DFT results

PBE+D3(BJ) run on ordered W0.5Mo0.5Se2 [P21/m] finished: average volume per atom = 20 Å3/atom
vdW-DF2 run on NbO4W [P-6m2], biaxially strained by -3% in the (0001) plane finished: near-Fermi-level density of states (DOS, window half-width ≈ 0.2 eV) = 0.427 states/eV per atom
rSCAN run on BaHf2O6Sr [Fm-3m] finished: average volume per atom = 14 Å3/atom
DFT (PBEsol) run on magnesium [Fm-3m] (remark: doubtful) finished: mean magnitude of the group velocity on the Fermi surface = 10.86 10⁵ m/s
DFT (r2SCAN) run on Ge3IrPd3Pt2 [Pm], biaxially strained by +3% in the (010) plane, cell otherwise fixed (remark: doubtful) finished: strain energy = 32.25 meV atom⁻¹
PBEsol+D3 run on NaLiMg2F6 [Amm2], +1% biaxial strain in the (100) plane finished: computed minimum direct band gap = 6.742 eV
PET-OMAD-S (machine-learned potential) run on tetragonal tungsten disilicide, uniaxial [100] strain of -1.5% (remark: without LO-TO splitting) finished: ω_max(Γ) = 424 cm^-1 [expt.: WSi2 (I4/mmm): highest zone-centre phonon = 450 cm⁻¹ (film, Raman scattering)]
DFT (PBE) run on FHfN [P-1], biaxially strained by +2% in the (001) plane, cell otherwise fixed finished: strain energy = 7.410 meV atom⁻¹, average in-plane stress (σxx + σyy)/2 (tensile > 0) = 4.577 GPa
DFT-LDA run on cerium [Im-3m] finished: average volume per atom = 23 Å3/atom [expt.: Ce (Fm-3m): volume = 34.37 Å³/atom (diffraction)]
PET-OMat-S (machine-learned potential) run on CdHgSTe [P2], biaxially strained by +1.5% in the (100) plane finished: average volume per atom = 29 Å3/atom
DFT (PBEsol) run on Nb2S8TiV [Cm] finished: a-axis length = 14.30 angstrom, b = 4.799 angstrom, length of lattice vector c = 7.627 angstrom, ρ_calc = 3.622 g/cc, avg. NN distance rNN = 2.309 angstrom, cell angle beta (conventional cell) = 108.6 degrees
CHGNet 0.3.0 (machine-learned potential) run on AuTa [P4/mmm] finished: Voigt–Reuss–Hill shear modulus = 22.38 GPa, VRH Young's modulus = 64.50 GPa, elastic tensor component C11 = 212.8 GPa, elastic tensor component C12 = 162.1 GPa, elastic tensor component C13 = 174.3 GPa, elastic tensor component C33 = 194.7 GPa
DFT (PBE) run on Ge5Si9 [R3m] (remark: doubtful: it includes the strain energy of another functional's geometry) finished: heat of formation = 0.0 eV/atom
DFT (PBE) run on Nb2CN [P3m1], -3% uniaxial strain along [1-100] finished: a-axis length = 3.235 angstrom, length of lattice vector c = 5.861 angstrom, ρ_calc = 6.472 g/cc, avg. NN distance rNN = 2.031 angstrom, shortest bond length from N to its first coordination sphere = 2.030 angstrom, maximum distance from N to its first-shell neighbors = 2.124 angstrom
DFT-LDA run on O6PbSr2Zr [P4/mmm], keeping the Ba2ZrPbO6 lattice finished: lowest zone-center optical phonon frequency (negative if imaginary) = -189.7 cm^-1
MACE-MPA-0 (machine-learned potential) run on theta-aluminum oxide, shear strain of +1.12% between the [001] and [010] directions finished: lowest zone-center optical phonon frequency (negative if imaginary) = 185.6 cm^-1
GW (G0W0@PBE) run on B1 silver bromide, at a pressure of 3 GPa finished: computed energy gap = 1.8 eV [expt.: AgBr (Fm-3m) at ambient pressure: band gap = 2.69 eV]
GW (G0W0@PBE) run on AlBN2 [P3m1] finished: computed minimum direct band gap = 6.350 eV
DFT (PBE) run on BiHf2LiO6 [C2/m], biaxially strained by +1.6% in the (001) plane finished: strain energy = 3.056 meV atom⁻¹, average in-plane stress (σxx + σyy)/2 (tensile > 0) = 2.141 GPa
DFT (PBEsol) run on SbTaO4 [I-4m2] finished: a-axis length = 3.964 angstrom, length of lattice vector c = 11.41 angstrom, ρ_calc = 6.791 g/cc, avg. NN distance rNN = 2.024 angstrom [expt.: SbTaO4 (stibiotantalite, Pna21): density = 7.46 g/cm³]
SevenNet-0 (machine-learned potential) run on ordered In0.8Al0.2As [I-4] finished: bulk modulus B0 = 46 GPa
DFT (PBEsol) run on GePb2Pd3 [R-3m] finished: near-Fermi-level density of states (DOS, window half-width ≈ 0.2 eV) = 0.506 states/eV per atom
DFT (PBEsol) run on AgB2CoGd [I-4m2] finished: near-Fermi-level density of states (DOS, window half-width ≈ 0.2 eV) = 0.725 states/eV per atom, spin polarization ratio near the Fermi energy = -5.71 %, largest local magnetic moment (spin contribution) = 6.817 μ_B
DFT (PBE) run on Fe6Ge6Nb [P6/mmm], spins antiparallel between neighbouring (0001) planes finished: average volume per atom = 14 Å3/atom [expt.: Fe6Ge6Nb (P6/mmm): volume = 13.40 Å³/atom (diffraction)]